Calculated properties

lithium copper vanadium sulfide Li2CuVS4 (P-42m, No. 111)
functional: LAK
calculated band-gap energy: 1.54 eV

indium gallium selenide In2GaSe4, neutral missing In atom (VIn) (4-fold site) in a sheet, 28-atom cell, μ_i = μ_i(pure element)
functional: MACE-MPA-0 (machine-learned potential)
formation energy: 0.49 eV

cesium rubidium tin fluoride CsRbSnF6 (P3m1, No. 156), (11-20) facet, d_slab = 6.2 Å
functional: HSE06 hybrid DFT
calculated min. direct gap: 7.562 eV

(100)-oriented ordered Zr0.5Hf0.5O2 surface (I-4m2, No. 119), d_slab = 8.0 Å
functional: DFT (PBE)
remark: doubtful
separation of the film's two opposite outermost atomic planes: 6.373 angstrom

zirconia (C2/m, No. 12)
functional: r2SCAN meta-GGA
formation energy from the elements: -3.71 eV atom⁻¹
measured: ZrO2 (phase not stated): formation enthalpy = -1097 kJ/mol (298 K)

Li3SbTe4 (P-43m), neutral Te-on-Sb antisite, 32-atom cell
functional: PBE0@PBE
calculated energy gap between occupied and unoccupied states: 1.194 eV
total magnetization of the cell: 0.998 Bohr magnetons
max. atomic spin moment m_s: 0.089 Bohr magnetons

strontium nickel germanide SrNi2Ge2 (I4/mmm, No. 139), (100) facet, d_slab = 6.3 Å
functional: DFT (PBE)
work function: 3.67 eV

vacancy-ordered double perovskite Rb2SnBr6 (Fm-3m), (111) surface, 12.3 Å film
functional: WC
VBM depth below vacuum: 6.24 eV

Y-Au-Pb compound YAuPb (F-43m, No. 216), (110) facet, d_slab = 9.5 Å
functional: DFT (PBE)
density of states within about 0.2 eV of the Fermi energy: 0.451 states/eV per atom

(010)-oriented Sb4AsPS4 surface (Cm, No. 8), d_slab = 3.9 Å
functional: DFT (PBEsol)
γ_surf: 0.34 J/m²

15R-zinc sulfide
functional: MACE-MPA-0+D3(BJ) (machine-learned potential)
formation energy from the elements: -0.87 eV atom⁻¹
measured: ZnS (phase not stated): formation enthalpy = -205.6 kJ/mol (298 K)

Cr-Fe compound CrFe2 (P-3m1, No. 164), (10-10) facet, d_slab = 13.7 Å
functional: vdW-DF
remark: doubtful: it includes the strain energy of another functional's geometry
γ_surf: 2.75 J/m²

lanthanum nickel iodide La2Ni2I (P-6m2, No. 187), (11-20) facet, d_slab = 8.1 Å
functional: r2SCAN meta-GGA
remark: doubtful: it includes the strain energy of another functional's geometry
γ_surf: 0.95 J/m²

diamond-cubic Ge (Fd-3m)
functional: revPBE+D3(BJ)
remark: doubtful: the gap is so narrow that the bands may be crossed or inverted
calculated band-gap energy: 0.06 eV

HfZr3O8 (P-4m2), neutral Hf vacancy, 48-atom cell
functional: DFT (PBEsol)
total magnetization of the cell: 4 Bohr magnetons
max. atomic spin moment m_s: 0.589 Bohr magnetons

Cs2In2Br3F3 (R3m, No. 160)
functional: DFT-LDA
a: 7.218 angstrom
c: 17.31 angstrom
ρ: 5.053 g/cm^3
average nearest-neighbor distance: 2.531 angstrom
average bond length from Cs to its 3 closest atoms: 3.246 angstrom

ZnGeCSe (R3m), Br substituting for Se, 1 in 7
functional: rev-vdW-DF2
remark: doubtful
density of states within about 0.4 eV of the Fermi energy: 0.122 states/eV per atom

tin copper oxide SnCuO2 (P4mm, No. 99), 2D slab, 1L
functional: r2SCAN+D3(BJ)-ATM
Fermi-level density of states: 0.206 states/eV per atom

(100)-oriented ordered Ge0.5Si0.5O2 surface (Cmmm, No. 65), d_slab = 9.1 Å
functional: r2SCAN meta-GGA
γ_surf: 1.48 J/m²

(110)-oriented beta-GaCo surface, d_slab = 8.2 Å
functional: WC
density of states within about 0.2 eV of the Fermi energy: 0.799 states/eV per atom

β-silicon nitride (P6_3/m, No. 176)
functional: HSE06@PBE
calculated band-gap energy: 5.72 eV
measured: Si3N4 (c (cubic), Fd-3m): band gap = 4.8 eV

ordered W0.25Mo0.75N (P-6m2, No. 187), S at the N position (SN) (next to 3 Mo and 3 W), doped with 6.25% sulfur
functional: DFT (PBEsol)
density of states within about 0.4 eV of the Fermi energy: 0.430 states/eV per atom

Na-Au compound NaAu2 (Fd-3m, No. 227), Cd at the Na position (CdNa), 1 in every 8 substituted
functional: r2SCAN meta-GGA
substitution energy E_sub: 0.68 eV

lanthanum yttrium copper oxide LaYCuO4 (I4mm, No. 107), neutral Y self-interstitial (Y_i), 35 atoms/cell
functional: DFT (PBEsol)
density of states within about 0.4 eV of the Fermi energy: 0.066 states/eV per atom

zirconium tantalum carbide ZrTaC2 (R-3m, No. 166), (11-20) facet, d_slab = 9.6 Å
functional: DFT (PBEsol)
average nearest-neighbor distance: 2.170 angstrom
separation of the film's two opposite outermost atomic planes: 7.944 angstrom
shortest interatomic distance: 2.066 angstrom

ordered Mg0.25Zn0.75O (P3m1, No. 156), neutral missing O atom (VO) (site 2 of 4), 32-atom cell, μ_i = μ_i(pure element)
functional: DFT (PBE)
formation energy: 5.28 eV

ordered In0.5Al0.5P0.5Sb0.5 (P3m1, No. 156), neutral missing Sb atom (VSb), 36-atom cell, μ_i = μ_i(pure element)
functional: r2SCAN meta-GGA
remark: doubtful
formation energy: 3.47 eV

(11-20)-oriented titanium dioxide surface (P6_222, No. 180), d_slab = 12.4 Å
functional: r2SCAN+D3(BJ)-ATM
VBM depth below vacuum: 7.63 eV
measured: TiO2 (phase not stated): ionisation energy = 7.3 eV

In3As2Sb (Pm), Te substituting for Sb (site 1 of 2), 1 in 4
functional: DFT-LDA
remark: doubtful: it includes the strain energy of another functional's geometry
substitution energy E_sub: -0.08 eV

monoclinic hafnium oxide
functional: r2SCAN meta-GGA
calculated min. direct gap: 4.600 eV
measured: smallest direct gap = 5.61 eV (monoclinic, powder, 300 K, diffuse reflectance)

calcium manganese oxide Ca3MnO4 (C2/m, No. 12), (010) facet, d_slab = 5.0 Å
functional: MACE-MPA-0+D3(BJ) (machine-learned potential)
γ_surf: 1.76 J/m²

palladium platinum mercury telluride PdPtHgTe3 (C2/m, No. 12)
functional: optB88-vdW
volume: 25.6 A^3/atom